First-principles data

Formula; Symmetry; Case; Theory; Result; measured
awaruite (Ni3Fe); -; -; DFT-r2SCAN; "average DOS within approximately ±0.2 eV of the Fermi level 0.598 states/eV per atom; average Fermi velocity 3.809 10⁵ m/s; electron spin polarization in an energy window around EF -56.49 %; maximum site-projected spin moment 3.167 μB"; ordered moment = 2.97 μB (Cu3Au type (L1_2), for Fe, 298 K, neutron diffraction and magnetization)
Na3SI; R3m, #160; -; DFT-PBE; atomic volume 30.3 Å³ per atom; -
InGaAsSb; R3m, #160; (0001) biaxial strain, ε = +1%; DFT (LDA); "average DOS within approximately ±0.2 eV of the Fermi level 0.105 states/eV per atom; energy difference ΔE with respect to the unstrained lattice 1.629 meV/atom; ⟨σ∥⟩ (tension positive) 0.993 GPa"; -
Co2Si; Pnma; -; DFT-PBEsol; "ρ 7.884 g/cm³; mean NN distance 2.281 Å; a 4.804 Å; unit-cell edge length b 3.671 Å; cell parameter along the c axis 6.971 Å; mean Co-site bond distance (CN = 13) 2.488 Å"; density = 7.43 g/cm³ (orthorhombic), a = 4.906, b = 3.729, c = 7.09 Å (powder, Guinier X-ray diffraction, on the paper's own axes)
NbMo3S4Se4; P3m1; +1.5% biaxial strain in the (0001) plane; PBE+D3(BJ); atomic volume 19.2 Å³ per atom; -
YScB2N4; P2/m, #10; -; PET-OMat-S (machine-learned potential); lowest zone-centre optic mode frequency (negative when imaginary) -554.0 cm⁻¹; -
cubic BN; -; -1.5% strain applied along the [111] axis; CHGNet 0.3.0 (machine-learned potential); atomic volume 5.9 Å³ per atom; unstrained BN (F-43m): volume = 5.91 Å³/atom (diffraction)
SbF3; Fm-3m, #225; -; GW (G0W0@PBE); calculated band gap 4.90 eV; SbF3 (Ama2): optical gap = 4.3 eV (UV-vis-NIR absorption edge)